DFT results

Pd₂HgAg (C2/m); DFT (PBE); density of states at the Fermi energy: 0.497 states/eV per atom; average Fermi velocity: 5.766 10⁵ m/s; VRH shear modulus G: 32.07 GPa; Hill-averaged Young's modulus: 88.22 GPa; Poisson's ratio from the Hill-averaged bulk and shear moduli: 0.375; longitudinal acoustic velocity (polycrystalline average): 3.581 km/s
B₇N₆P (I-4m2), +1.5% biaxial strain in the (001) plane; DFT (PBEsol); a-axis lattice constant: 2.676 angstrom; unit-cell parameter c: 26.17 angstrom; mass density: 3.380 g cm⁻³; mean distance to the closest neighbouring atom: 1.617 angstrom; shortest B nearest-neighbour distance: 1.594 angstrom; distance from B to its farthest first-shell neighbor: 1.602 angstrom
beryllium bromide (Ibam), +3% uniaxial strain along [001]; PET-MAD-S 1.6+D3(BJ) (machine-learned potential); volume per atom: 27.1 Å³/atom [observed: unstrained BeBr2 (Ibam): volume = 26.77 Å³/atom (diffraction)]
Mg3ZnO4 (R-3m); SevenNet-l3i5 (machine-learned potential); E_f: -2.35 eV per atom
gallium phosphide (P-6m2); SevenNet-l3i5 (machine-learned potential); volume per atom: 17.3 Å³/atom [observed: GaP (F-43m): volume = 20.24 Å³/atom (diffraction)]
Sn₂GeS₃ (P-3m1); MACE-MPA-0 (machine-learned potential); E_f: -0.32 eV per atom
CaPt5 (P6/mmm); DFT (PBEsol); a-axis lattice constant: 5.313 angstrom; unit-cell parameter c: 4.372 angstrom; mass density: 15.78 g cm⁻³; mean distance to the closest neighbouring atom: 2.730 angstrom; shortest Pt nearest-neighbour distance: 2.657 angstrom; distance from Pt to its farthest first-shell neighbor: 2.670 angstrom [observed: a = 5.322, c = 4.368 Å (Cu5Ca type)]
Li2TaSe2 (P-4m2); DFT (PBEsol) (remark: doubtful: the cell is unstable against strain in DFT); second-order elastic constant C11: -48.03 GPa; second-order elastic constant C12: 136.8 GPa; second-order elastic constant C13: 36.78 GPa; second-order elastic constant C33: 50.56 GPa; second-order elastic constant C44: -10.85 GPa
CoAgAl (I4mm); PET-OMAD-S (machine-learned potential); volume per atom: 13.4 Å³/atom
VWC (Pmn2₁); DFT (PBEsol); N(E) within ~0.2 eV of E_F: 0.515 states/eV per atom
ZrWC (Ima2); RPBE; N(E) within ~0.2 eV of E_F: 0.493 states/eV per atom
Ba4TiCr3O12 (Cmmm); PBE+U; a-axis lattice constant: 7.981 angstrom; b: 16.06 angstrom; unit-cell parameter c: 3.971 angstrom
HfTaNb₂N₄ (C2/m); PET-OMat-S (machine-learned potential); lowest optical-branch frequency at the BZ center (negative for an imaginary mode): 21.43 cm^-1
Rb₅AgTe₃ (P-62m); HSE06@PBE; computed minimum vertical band gap: 1.828 eV
BaFe₂P₂ (I4/mmm), at 5 GPa; DFT (PBEsol); volume strain ε_V: -4.633 %
HfTa2Nb2N5 (I4mm), +0.8% biaxial strain in the (001) plane; DFT (PBEsol); mean biaxial stress (tension positive): 6.229 GPa
TaCrN₂ (P4/mmm); DFT (LDA); N(E) within ~0.2 eV of E_F: 0.431 states/eV per atom; average Fermi velocity: 6.361 10⁵ m/s; near-E_F spin polarization: -6.72 %; largest on-site spin moment: 2.082 μB
Co₅Ag₆Cu (P3m1), -3.6% biaxial strain in the (10-10) plane; MACE-MPA-0 (machine-learned potential); volume per atom: 14.3 Å³/atom
Au (Fm-3m); DFT (LDA); bulk modulus K: 198 GPa [observed: bulk modulus = 180 GPa (fcc)]
ordered Zr₀.₆Ti₀.₄O₂ (I4/mmm); r2SCAN+rVV10; computed band gap: 1.73 eV
cubic BaPbO3 (Pm-3m); DFT (PBE); volume per atom: 17.0 Å³/atom [observed: BaPbO3 (C2/m): volume = 15.47 Å³/atom (diffraction)]
zinc-blende ZnSe (F-43m), +3.6% biaxial strain in the (001) plane; DFT (PBEsol); lowest optical-branch frequency at the BZ center (negative for an imaginary mode): 195.8 cm^-1
ordered Sc₀.₅In₀.₂₅Al₀.₂₅N (P4/mmm); DFT (PBE); computed minimum vertical band gap: 0.906 eV
cubic perovskite ScLaO3 (Pm-3m); SevenNet-0 (machine-learned potential); E_f: -3.38 eV per atom